Computed values

## NbTaW<sub>4</sub>CN<sub>5</sub> in #6
MACE-MPA-0 (machine-learned potential) results
volume: 10 Å³/atom

## Ca<sub>2</sub>TaO<sub>3</sub> in #71, pressurized to 8 GPa
r²SCAN results
volume: 12 Å³/atom

## MgZn<sub>5</sub>S<sub>3</sub>Te<sub>3</sub> in #156, uniaxial strain ∥ [11-20]: +0.75%
PET-OMAD-S+D3(BJ) (machine-learned potential) results
volume: 23 Å³/atom

## ScAu<sub>6</sub>Zn in #123
HSE results
volume: 18 Å³/atom

## α-cristobalite-like CO<sub>2</sub>
GGA-PBEsol results
volume: 8 Å³/atom
experiment: CO2 (Pa-3): volume 14.82 Å³/atom (150 K, diffraction)

## wurtzite AlAs
GGA-PBEsol results
volume: 23 Å³/atom
experiment: AlAs (F-43m): volume 22.67 Å³/atom (diffraction)

## Zr<sub>2</sub>BAs in #63
r²SCAN results
volume: 17 Å³/atom

## Rh<sub>3</sub>Cu<sub>2</sub>Ag<sub>2</sub> in #38
PET-OMat-S (machine-learned potential) results
volume: 15 Å³/atom

## ordered Mg<sub>0.5</sub>Hg<sub>0.5</sub>SnSe<sub>2</sub> in #65
r²SCAN results
volume: 25 Å³/atom

## In<sub>3</sub>P<sub>2</sub>Sb in #139, pressurized to 3 GPa
optB86b-vdW results
volume: 23 Å³/atom

## Sb<sub>3</sub>Te<sub>4</sub> in #166
rev-vdW-DF2 results
volume: 32 Å³/atom

## ordered Sr<sub>0.5</sub>Ca<sub>0.5</sub>Mg<sub>2</sub>Al<sub>2</sub>N<sub>4</sub> in #1
r²SCAN results
volume: 12 Å³/atom

## Sr<sub>2</sub>AsI in #166
HSE results
volume: 36 Å³/atom

## NbSn2 in Fddd
r²SCAN results
volume: 23 Å³/atom
experiment: volume 22.19 Å³/atom (diffraction)

## CsCuCoS2 in I-4m2, +1.5% uniaxial strain along [001]
MACE-MPA-0 (machine-learned potential) results
volume: 22 Å³/atom

## AuIn<sub>2</sub> in #62, (100)-plane biaxial strain: +0.8%
GGA-PBEsol results
volume: 22 Å³/atom
experiment: unstrained AuIn2 (Fm-3m): volume 22.91 Å³/atom (diffraction)

## tetragonal WB
r²SCAN results
volume: 10 Å³/atom
experiment: volume 10.27 Å³/atom (diffraction)

## Ti2Pd3Au4 in C2/m
PET-MAD-S 1.6 (machine-learned potential) results
volume: 16 Å³/atom

## CaMgNiGa2 in P4/mmm, at 1.5 GPa
GGA-PBEsol results
volume: 19 Å³/atom

## BeZnO<sub>2</sub> in #122
LDA results
volume: 9 Å³/atom

## CsRbLa2O4 in P-6m2
HSE results
volume: 20 Å³/atom

## La<sub>2</sub>CoGa<sub>8</sub> in #123, uniaxial strain ∥ [100]: +1%
GGA-PBEsol results
volume: 19 Å³/atom

## Cu<sub>4</sub>ScInAl<sub>2</sub>S<sub>4</sub>Se<sub>4</sub> in #5, (100)-plane biaxial strain: -1%
GGA-PBEsol results
volume: 21 Å³/atom

## In<sub>5</sub>AlN<sub>3</sub>As<sub>3</sub> in #156
GGA-PBEsol results
volume: 20 Å³/atom